{"formula": "AgCuSnTe3", "sg": "No. 11", "case": "under uniaxial strain of -1.6% in the [100] direction", "xc": "DFT-r2SCAN", "calculated band gap [eV]": 0.0}
{"formula": "NaPtO6I", "sg": "No. 149", "xc": "MACE-MPA-0 (machine-learned potential)", "volume [Å³ per atom]": 14}
{"formula": "Ni2SnSb", "sg": "No. 187", "xc": "PET-OMat-S (machine-learned potential)", "formation energy [eV per atom]": -0.3}
{"formula": "AgAlS2", "sg": "Pna21", "xc": "r²SCAN+rVV10", "remark": "doubtful: it includes the strain energy of another functional's geometry", "formation energy [eV per atom]": -0.9}
{"formula": "Sc2ZrTaN4", "sg": "P2/m", "xc": "DFT-PBEsol", "formation energy [eV per atom]": -1.9}
{"formula": "VSnO2", "sg": "No. 166", "xc": "DFT-r2SCAN", "density of states within about 0.2 eV of the Fermi level [states/eV per atom]": 0.328, "mean Fermi velocity [10⁵ m/s]": 4.587, "spin polarisation near the Fermi level [%]": 68.55, "largest spin moment on one atom [μB]": 1.829}
{"formula": "AuAg2Te2", "sg": "C2/m", "case": "+2.4% biaxial strain in the (010) plane, other dimensions held", "xc": "mBEEF", "density of states within about 0.2 eV of the Fermi level [states/eV per atom]": 0.248}
{"formula": "beta-Mn-type Mo3Al2C", "case": "under uniaxial strain of +1.6% in the [111] direction, other dimensions fixed", "xc": "PET-MAD-S 1.6 (machine-learned potential)", "energy relative to the unstrained cell [meV/atom]": 4.130, "uniaxial stress, positive in tension [GPa]": 6.133}
{"formula": "B3 beryllium monosulfide", "case": "biaxial ε_∥ = +2%, (001) plane", "xc": "DFT-PBEsol", "volume [Å³ per atom]": 14}
{"formula": "FePb2C6P6", "sg": "No. 147", "xc": "DFT (LDA)", "volume [Å³ per atom]": 20}
{"formula": "IrAuS4", "sg": "No. 10", "xc": "DFT-r2SCAN", "shear modulus (Hill average) [GPa]": 49.73, "Young's modulus (Hill average) [GPa]": 120.3, "Poisson's ratio (Hill average)": 0.210, "longitudinal speed of sound in a polycrystal [km/s]": 4.231, "transverse speed of sound in a polycrystal [km/s]": 2.565}
{"formula": "stannic sulfide (SnS2)", "sg": "No. 187", "experiment": "SnS2 (P-3m1): density 4.5 g/cm³ (288 to 298 K)", "xc": "r²SCAN+D3(BJ)", "density [g/cm³]": 3.964, "mean distance to the nearest neighbour [Å]": 2.608, "lattice constant a [Å]": 3.566, "lattice constant c [Å]": 6.956, "mean distance from the Sn site to its 6 nearest neighbours [Å]": 2.608}
{"formula": "GdTiO3", "sg": "No. 194", "xc": "DFT-PBEsol", "volume [Å³ per atom]": 13}
{"formula": "Ni2CuAl", "sg": "P4/mmm", "xc": "PBEsol+DMFT", "calculated band gap [eV]": 0.0}
{"formula": "MgYNi2", "sg": "No. 194", "xc": "DFT-r2SCAN", "density [g/cm³]": 5.603, "mean distance to the nearest neighbour [Å]": 2.666, "lattice constant a [Å]": 4.373, "lattice constant c [Å]": 8.256, "mean distance from the Ni site to its 11 nearest neighbours [Å]": 2.792}
{"formula": "C3H5AuClN", "sg": "No. 11", "xc": "MACE-MPA-0+D3(BJ) (machine-learned potential)", "formation energy [eV per atom]": -0.2}
{"formula": "In3Al4P4As3", "sg": "No. 160", "case": "6 GPa", "xc": "DFT-PBEsol", "mean electron effective mass [electron masses]": 0.34}
{"formula": "ScMnSi", "sg": "No. 129", "xc": "DFT-HSE06", "remark": "doubtful: it includes the strain energy of another functional's geometry", "formation energy [eV per atom]": -0.4}
{"formula": "4H hexagonal metallic silver", "case": "under uniaxial strain of +1% in the [11-20] direction", "xc": "MACE-MPA-0 (machine-learned potential)", "energy relative to the unstrained cell [meV/atom]": 0.381, "uniaxial stress, positive in tension [GPa]": 0.652}
{"formula": "MoZrTi2O8", "sg": "P422", "case": "at 3 GPa", "xc": "DFT-PBEsol", "volume [Å³ per atom]": 10}
{"formula": "silicon(IV) oxide (SiO2)", "sg": "No. 4", "case": "under +4.5% shear between [100] and [010]", "experiment": "SiO2 (amorphous): electron mass 0.5 m_e (film, tunnelling effective mass, thermally grown thin oxide, Fowler-Nordheim tunnelling)", "xc": "DFT (LDA)", "mean electron effective mass [electron masses]": 0.66}
{"formula": "wurtzite indium monoarsenide", "sg": "No. 186", "case": "under uniaxial strain of +1% in the [0001] direction", "experiment": "InAs (wurtzite, P63mc): band gap 0.48 eV (nanostructure, 10 K, polarized photocurrent spectroscopy)", "xc": "PBE0", "calculated band gap [eV]": 1.0}
{"formula": "CdZn5S4Te2", "sg": "No. 146", "xc": "DFT-PBEsol", "formation energy [eV per atom]": -0.6}
{"formula": "CoNi2In3", "sg": "No. 123", "xc": "DFT-PBEsol", "bulk modulus [GPa]": 142}
{"formula": "MnFe5Pd2", "sg": "No. 47", "case": "+2% biaxial strain parallel to (001), zero out-of-plane strain", "xc": "DFT-PBEsol", "density of states within about 0.2 eV of the Fermi level [states/eV per atom]": 0.813, "spin polarisation near the Fermi level [%]": -54.64, "largest spin moment on one atom [μB]": 3.454, "energy relative to the unstrained cell [meV/atom]": 10.75, "mean in-plane stress, positive in tension [GPa]": 6.661}
{"formula": "VCo4Al3", "sg": "No. 123", "xc": "RPA@PBEsol", "remark": "doubtful: it includes the strain energy of another functional's geometry", "formation energy [eV per atom]": -0.4}
{"formula": "In5Ga3Te4Se4", "sg": "P3m1", "xc": "rev-vdW-DF2", "volume [Å³ per atom]": 31}
{"formula": "carbon dioxide (CO2)", "sg": "No. 62", "xc": "DFT (LDA)", "remark": "doubtful: it includes the strain energy of another functional's geometry", "formation energy [eV per atom]": -1.4}
{"formula": "Mg5FeS6", "sg": "No. 12", "xc": "DFT-PBEsol", "density of states within about 0.4 eV of the Fermi level [states/eV per atom]": 0.305, "spin polarisation near the Fermi level [%]": -98.54, "largest spin moment on one atom [μB]": 3.257}
{"formula": "Li2Ba2BiSb", "sg": "No. 74", "case": "biaxial ε_∥ = +2%, (001) plane", "xc": "DFT-PBEsol", "remark": "doubtful: the gap is so narrow that the bands may be inverted", "hole mass (harmonic mean over directions) [m_e]": 0.142}
{"formula": "Mn2CoMg", "sg": "No. 216", "case": "constrained to the Mn2CoAl lattice", "xc": "DFT-PBEsol", "remark": "doubtful", "mean distance to the nearest neighbour [Å]": 2.445, "mean distance from the Mg site to its 8 nearest neighbours [Å]": 2.445}
{"formula": "BiO2", "sg": "I41/amd", "xc": "DFT-r2SCAN", "density of states within about 0.2 eV of the Fermi level [states/eV per atom]": 0.255}